DFT results

Task: estimate the r2SCAN+D3(BJ) result for a Se_S center in ordered ReS₀.₅Te₁.₅ (space group P1̄) (1 out of 6).
Answer: a 6.907 Å, b lattice parameter 6.984 Å, unit-cell parameter c 7.091 Å, mean distance between the dopant and its 3 nearest neighbours 2.469 Å and change in cell volume per atom 0.489 %

Q: What does DFT-PBEsol give for Hf₃O(112̄0) surface (space group P6₃22) (slab thickness = 5.5 Å)?
A: The work function Φ is 3.26 eV.

Task: estimate the DFT (r2SCAN) result for Pd₃CrTi₄(110) surface (space group P4/mmm) (slab thickness = 6.2 Å) (remark: doubtful).
Answer: surface formation energy 1.75 J m-2

Q: What does rMS-RPBEl give for CuPt₂ (space group Cmcm)?
A: The computed Eg is 0.00 eV.

Task: estimate the DFT (LDA) result for AuRh₂Mg₈(001) surface (space group C2/m) (slab thickness = 18.5 Å).
Answer: density of states within about 0.2 eV of the Fermi energy 0.425 states/eV per atom

Q: What does DFT-PBEsol give for ordered LiAl₀.₅Ga₀.₅Te₀.₅Se₁.₅ (space group P1)?
A: The hole effective mass (harmonic mean over directions) is 0.458 m₀ and the mixing energy relative to Li₂AlGaTe₄ and Li₂AlGaSe₄ in the Pc structure is 6.580 meV/atom.

Task: estimate the hybrid DFT (HSE06) result for the (100) surface of Zr6MoRh (space group I4/mmm) (7.0 Å film).
Answer: work function Φ 3.94 eV

Task: estimate the PET-OMat-S (machine-learned potential) result for ordered Y₄Ge₂.₅Sn₀.₅ (space group I4̄).
Answer: bulk elastic modulus 63 GPa

Q: What does hybrid DFT (HSE06) give for TaZrLaN₃ (space group P2₁/m)?
A: The density of states within about 0.4 eV of the Fermi energy is 0.236 states/eV per atom.

Q: What does hybrid DFT (HSE06) give for a neutral v_Zn center (next to 1 Ca, 4 Ir and 5 Zn) in Zn₈Ir₄Ca (space group I4/mmm) (26-atom cell, μi = μi(pure element)) (remark: doubtful: it includes the strain energy of another functional's geometry)?
A: The E_f is 1.31 eV.

Task: estimate the SG4 result for AuCo₂Se₄ (space group I4₁/amd).
Answer: density of states within about 0.4 eV of the Fermi energy 0.459 states/eV per atom

Experiment gives Te (P3221) a volume of 33.77 Å³/atom (diffraction).
Q: What does PET-OMAD-S (machine-learned potential) give for Te (space group Pm3̄m)?
A: The atomic volume is 31.1 Å³ per atom.

Task: estimate the DFT (r2SCAN) result for a Hf_In center in 3R-InAgO₂ (1 out of 7).
Answer: a 3.288 Å, unit-cell parameter c 19.12 Å and change in cell volume per atom 1.168 %

Q: What does DFT (r2SCAN) give for a Pd_Au center in Ag₂Au (space group Immm) (1 out of 9) (remark: doubtful)?
A: The density of states within about 0.4 eV of the Fermi energy is 0.241 states/eV per atom.

Task: estimate the DFT-PBEsol result for Al₅ScN₆ (space group P31m).
Answer: elastic stiffness coefficient c33 274.4 GPa, elastic stiffness coefficient c44 101.9 GPa, Poisson's ratio from the Hill-averaged bulk and shear moduli 0.283, polycrystalline longitudinal sound velocity 9.766 km/s, transverse sound velocity vt of the polycrystalline aggregate 5.370 km/s and Debye temperature (elastic) 801.4 K

Task: estimate the DFT-PBEsol result for ZnBeTe₂ (space group P3m1).
Answer: wavenumber of the lowest-lying optical phonon at the Brillouin zone centre (negative if imaginary) 51.54 1/cm

Q: What does hybrid DFT (HSE06) give for Ga₂Ca₃P₄ (space group C2/c)?
A: The atomic volume is 22.3 Å³ per atom.

Task: estimate the DFT (r2SCAN) result for a neutral v_Ir center in RhIrTiMg (space group F4̄3m) (32-atom cell, μi = μi(pure element)).
Answer: E_f 2.93 eV

Task: estimate the r2SCAN+rVV10 result for a neutral I vacancy in Cs2ZrBr5I (space group I4mm) (36-atom cell, from the pure elements).
Answer: E_f 2.97 eV

Q: What does hybrid DFT (HSE06) give for VTi₇C₂N₆ (space group P1)?
A: The density of states within about 0.4 eV of the Fermi energy is 0.321 states/eV per atom.

Q: What does TM give for Pt₄CaGe₂ (space group P4₂/mnm)?
A: The density of states within about 0.4 eV of the Fermi energy is 0.427 states/eV per atom.

Task: estimate the DFT (LDA) result for a nanosheet of PtTaS₂Se₂ (space group Cm) (N = 3 layers).
Answer: density of states within about 0.2 eV of the Fermi energy 0.581 states/eV per atom

Task: estimate the hybrid DFT (HSE06) result for a neutral Snᵢ center in SnGe₅Se₃Te₃ (space group Cm) (36-atom cell, μi = μi(pure element)) (remark: doubtful: it includes the strain energy of another functional's geometry).
Answer: E_f 2.02 eV

Q: What does optB88-vdW give for a neutral Scᵢ center in Pd₅ScS (space group P4/mmm) (28-atom cell, μi = μi(pure element)) (remark: doubtful: it includes the strain energy of another functional's geometry)?
A: The E_f is -0.41 eV.

Task: estimate the SCAN+rVV10 result for a neutral v_Ta center (9-fold site) in T2-Ta₅B₂Si (32-atom supercell).
Answer: density of states within about 0.4 eV of the Fermi energy 0.352 states/eV per atom

Measurements on Ag3RbTe2 (C2/m) find a volume of 28.47 Å³/atom (diffraction).
Task: estimate the DFT-PBEsol result for Ag₃RbTe₂ (space group C2/m).
Answer: atomic volume 27.4 Å³ per atom

Q: What does PET-OMat-S (machine-learned potential) give for a Sn_Mg center in α-Mg₃N₂ (1 out of 24)?
A: The energy of substitution is 3.16 eV.

Task: estimate the SCAN result for a Mo_V center in WV₂B₆ (space group P6/mmm) (1 out of 6) (remark: doubtful: it includes the strain energy of another functional's geometry).
Answer: energy of substitution 1.63 eV

Task: estimate the DFT (r2SCAN) result for CuFeHf₂(110) surface (space group P4/mmm) (slab thickness = 4.4 Å).
Answer: density of states within about 0.2 eV of the Fermi energy 0.714 states/eV per atom, electron spin polarization in an energy window around EF -8.53 % and highest spin magnetic moment among all atomic sites 1.773 Bohr magnetons

In the lab, Co2TmB2C (phase not stated) shows a saturation moment per atom of 0.75 μB (0.65 K, at 15 T).
Q: What does DFT (r2SCAN) give for Co₂TmB₂C (space group I4/mmm)?
A: The total magnetic moment per atom is 0.49 μ_B/atom.

Task: estimate the r2SCAN0 result for ZnCoSr₂O₂Se₂ (space group Cm).
Answer: computed widest band gap in the vicinity of the Fermi level 4.264 eV, computed HOMO-LUMO energy gap ΔEHL 4.264 eV and highest spin magnetic moment among all atomic sites 2.489 Bohr magnetons

Task: estimate the hybrid DFT (HSE06) result for Ga substituting for Zn in ZnTe (space group P6422) (1 in 12) (remark: doubtful).
Answer: net μ_spin per cell 0.000 Bohr magnetons and highest spin magnetic moment among all atomic sites 0.000 Bohr magnetons